Computed values

Within DFT (PBEsol), HgZnSSe (space group R3m) (remark: without LO-TO splitting) is found to have a highest zone-center phonon of 294 cm-1.
Within DFT (r2SCAN), Ca2SiN2Cl2 (space group C2/m) (at 2 GPa) is found to have a shear modulus (Hill average) of 20.69 GPa and a Young's modulus (Hill average) of 55.35 GPa.
Within DFT (LDA), In2GaAlO6 (space group Cm) is found to have a hole mass (harmonic mean over directions) of 3.354 m_e.
Experiment gives unstrained MoGe2 (β, I4/mmm) a = 3.313, c = 8.195 Å (X-ray diffraction). Experiment gives unstrained MoGe2 (β, MoSi2 type, I4/mmm) a density of 8.91 g/cm³ (X-ray). C11b molybdenum digermanide (+1% biaxial strain in the (001) plane) was studied in DFT (PBEsol), where its lattice constant a equals 3.332 Å, its lattice constant c equals 8.154 Å, its density equals 8.851 g/cm³, its mean distance to the nearest neighbour equals 2.664 Å, its shortest distance from Mo to its first shell of neighbours equals 2.702 Å and its longest distance from Mo to its first shell of neighbours equals 2.754 Å.
AlB2N2P (space group Cm) (-1% biaxial strain in the (001) plane) was studied in PET-OMat-S+D3(BJ) (machine-learned potential), where its volume equals 10.9 Å³/atom.
As measured, TiO2 (I41/amd) has a volume of 11.36 Å³/atom (diffraction). Within DFT (PBE), anatase titanium dioxide is found to have a volume of 11.7 Å³/atom.
Measurements on LaC2 (I4/mmm) find a = 3.934, c = 6.572 Å (diffraction) and a density of 5.29 g/cm³ (tetragonal, 298 K). Within DFT (r2SCAN), α-lanthanum dicarbide is found to have a lattice constant a of 3.951 Å, a lattice constant c of 6.570 Å, a density of 5.276 g/cm³ and a mean distance to the nearest neighbour of 1.740 Å.
Experiment gives unstrained Sn (Fd-3m) a volume of 34.19 Å³/atom (diffraction). Within GFN1-xTB (tight binding), α-tin (space group Fd-3m) (+1.5% biaxial strain in the (001) plane) is found to have a volume of 34.8 Å³/atom.
Experiment gives LiI (Fm-3m) a band gap of 5.9 eV. Within HSE06@PBE, NaCl-type lithium iodide is found to have a calculated smallest direct gap of 5.239 eV.
Within MS2, a 2D sheet of HfZrO3Te (+1% uniaxial strain along a shortest lattice vector) (remark: doubtful) is found to have an ionization potential of 5.26 eV.
Within PBEsol+D3(BJ), HgZn2SeTe2 (space group P3m1) is found to have a bulk modulus of 58 GPa.
TlCuTiN2 (space group P-4m2) was studied in BLYP, where its volume equals 17.9 Å³/atom.
Within SevenNet-l3i5 (machine-learned potential), Ga2AlAsSb2 (space group P3m1) (+1% biaxial strain in the (0001) plane) is found to have an energy relative to the unstrained cell of 1.327 meV/atom and a mean in-plane stress, positive in tension of 0.749 GPa.
Within DFT (PBEsol), Pb6O (space group P-31c) is found to have a volume of 26.5 Å³/atom.
Within DFT (PBE), wurtzite MgSe (space group P63mc) is found to have a shear modulus (Hill average) of 15.89 GPa, a Young's modulus (Hill average) of 42.69 GPa, an elastic constant C11 of 68.44 GPa, an elastic constant C12 of 37.44 GPa and an elastic constant C13 of 31.79 GPa.
SiGe (space group C2/c) (at 0.5 GPa) was studied in DFT (r2SCAN) (remark: doubtful), where its electron effective mass equals 0.26 m_e.
HfS2 (space group Pa-3) was studied in r²SCAN+rVV10, where its energy relative to the octahedral (1T) structure equals 265.5 meV/atom.
Sb3InO4Se2 (space group Amm2) was studied in MACE-MPA-0 (machine-learned potential), where its formation energy equals -1.03 eV/atom.
Within DFT (PBE), MgCuO2 (space group Cm) is found to have a magnetic moment of 0.25 μB/atom.
As measured, unstrained MgFe2O4 (P4122) has a volume of 9.98 Å³/atom (diffraction). MgFe2O4 (magnesium ferrite) (space group I41/amd) (-2.4% uniaxial strain along [100]) was studied in rigid-ion Morse (force field), where its volume equals 10.2 Å³/atom.
HfTi2MoO8 (space group Cmmm) was studied in DFT (PBEsol), where its density of states within about 0.4 eV of the Fermi level equals 0.330 states/eV per atom and its spin polarisation near the Fermi level equals 55.99 %.
When unstrained RbMnSb (P4/nmm) is measured, the volume is 31.60 Å³/atom (diffraction). RbMnSb (space group P4/nmm) (-1.5% biaxial strain in the (001) plane) was studied in SevenNet-0 (machine-learned potential), where its volume equals 33.2 Å³/atom.
Within DFT (PBEsol), Sc2AlN3 (space group Immm) is found to have a volume of 10.3 Å³/atom.
Ni5Au7AgIn3 (space group Amm2) was studied in MACE-MPA-0 (machine-learned potential), where its bulk modulus equals 115 GPa.